Compound, Symmetry, Functional, Result, observed
CuNiFeKrS4, C2/m, r²SCAN+rVV10, theoretical density 4.07 g/cc; E_compound − E_competing phases 84 meV atom⁻¹; energy of cohesion 3.65 eV atom⁻¹; DOS(EF) 0.31 per eV per atom, -
NiC, P4/mbm, DFT-r2SCAN, calculated band-gap energy 0.00 eV, -
TlSe-type InGaTe2, I4/mcm, r²SCAN+rVV10, incompressibility 25 GPa, -
orthorhombic ReO2, -, DFT-HSE06, calculated band-gap energy 1.07 eV, -
SrHo2Te4, P2/m, r²SCAN+rVV10, formation energy -1.75 eV atom⁻¹, -
KBaNbMoO6, P-43m, DFT-r2SCAN, incompressibility 183 GPa, -
ScFe, Pm-3m, DFT-r2SCAN, net spin moment 0.74 Bohr magnetons per atom, -
Co2GeO4, I-42d, DFT-HSE06, calculated min. direct gap 3.28 eV; calculated band gap with SOC 3.12 eV, "Co2GeO4 (Fd-3m): optical gap = 3.16 eV (at an unstated temperature, by diffuse reflectance spectroscopy), band gap = 3.16 eV (diffuse reflectance)"